Calculated properties

ordered ZnS0.5Te0.5 (space group R3m, No. 160) ((0001) in-plane biaxial strain of +2.25%, no out-of-plane cell relaxation) was studied in LAK, where its calculated energy band gap equals 1.0 eV. When unstrained ZnS0.5Te0.5 (alloy) is measured, the band gap is 2.36 eV.

TaV2N3 (space group P-6m2, No. 187) was studied in PET-MAD-S 1.6 (machine-learned potential), where its V/N equals 9 Å3/atom.

Within HSE06@PBE, CdAs2 (space group I4122, No. 98) is found to have a calculated energy band gap of 0.9 eV. In experiments on it, the band gap is 0.99 eV (300 K, optical absorption).

ScAlGaN3 (space group P3m1, No. 156) was studied in PET-OMat-S+D3(BJ) (machine-learned potential), where its V/N equals 10 Å3/atom.